First-principles data

Compound & Space group & Case & Method & Result & measured \\
\hline
ScAlGe & Cmcm & element: Ge & PBEsol, harmonic & lowest Γ-point optical phonon frequency (PBEsol, negative if imaginary) 112 cm⁻¹; highest Γ-point phonon frequency without LO-TO splitting (PBEsol) 367 cm⁻¹; lowest phonon frequency at cell-doubling q-points (PBEsol, negative if imaginary) 78 cm⁻¹; largest imaginary phonon frequency from PBEsol (shown as negative, 0 if none) 0 cm⁻¹; maximum phonon frequency (PBEsol) 370 cm⁻¹; PBEsol mean phonon frequency ⟨ω⟩ 204 cm⁻¹ & - \\
BiB$_3$O$_6$ & I$\bar{4}$2d & - & DFT-r2SCAN & atomic volume 10.2 Å^3/atom & BiB3O6 (C2): volume = 11.13 Å³/atom (diffraction) \\
TlNbTeO$_5$ & Cc & wavelength: 1550 & at 1550 nm, r2SCAN carried to HSE06's gap by Miller's rule & maximum phase-matched effective nonlinear coefficient at 1550 nm 5.41 pm/V; nonlinear optical figure of merit d²/n³ for phase matching at 1550 nm 3.04 pm²/V²; d$_{powder}$(1550 nm) 5.69 pm/V; max. d$_{SHG}$ (all polarizations parallel, λ = 1550 nm) 7.59 pm/V & - \\
Lu$_4$ReTe$_2$ & I4/mcm & - & r2SCAN+rVV10 & formation enthalpy -0.85 eV/atom & - \\
CsLiWO4 & P63 & - & DFT-r2SCAN & atomic volume 20.2 Å^3/atom & - \\
LaSn & Cmcm & - & DFT-r2SCAN & magnetic moment 0.00 μB per atom & - \\
TaSeS & P6$_3$mc & - & r2SCAN, for the best-conducting or the mean polarisation & first plasmon energy E$_p$ (best-conducting or mean polarisation) 0.70 eV & - \\
AgIn$_2$S$_3$Br & Imm2 & - & DFT-r2SCAN & formation enthalpy -0.71 eV/atom & - \\
HfZrN$_2$Se & P$\bar{6}$m2 & temperature: 300 & Boltzmann equation in r2SCAN & Tr(κ$_L$)/3 at 300 K from DFT (r2SCAN) and the Boltzmann transport equation 12.50 W/m·K; κ$_{lat}$ along the lowest-conductivity axis (T = 300 K, r²SCAN) 3.54 W/m·K; r2SCAN anisotropy ratio (max/min) of the lattice thermal conductivity κ$_L$ at 300 K 4.8; mean relative phonon linewidth at 300 K (r2SCAN) 0.7 %; relative coherence contribution to the lattice thermal conductivity at 300 K (BTE, r2SCAN) 1 % & - \\
YbAuHg & P$\bar{6}$2m & - & DFT-r2SCAN & formation enthalpy -0.72 eV/atom & - \\
LiPH$_2$ & Fddd & - & r2SCAN+rVV10 & magnetic moment 0.00 μB per atom & - \\
In$_2$GeSiO$_6$ & P312 & - & a calculation of effective masses (r2SCAN on HSE06's structure, without spin-orbit coupling) & m$_h$* along the lightest direction 0.26 m₀; highest hole effective mass in any crystal direction 2.48 m₀; energy separation between the highest and second-highest valence bands at the VBM k-point 0.98 eV; smallest vertical gap to the next band up among states near the conduction band edge 3.11 eV; minimum splitting between the top two valence bands near the VBM 0.83 eV; absolute CBM offset between spin channels 0.00 eV & - \\
HfIr$_2$B$_2$C & I4/mmm & - & DFT-r2SCAN & magnetic moment 0.00 μB per atom & - \\
Mg6Ti2SiC & P3m1 & - & DFT-r2SCAN & width of the photon-energy range with indefinite permittivity 0.00 eV; C* 4; L* 91; a* (redness/greenness) -1; CIELAB b* 4; minimum plasma energy over polarizations 1.56 eV & - \\
LuAl & Pnma & - & r2SCAN+rVV10 & magnetic moment 0.00 μB per atom & - \\
Tl$_4$SrV$_2$O$_8$ & Pnnm & - & r2SCAN+rVV10 & calculated smallest valence-to-conduction band separation at the same k-point 2.82 eV & - \\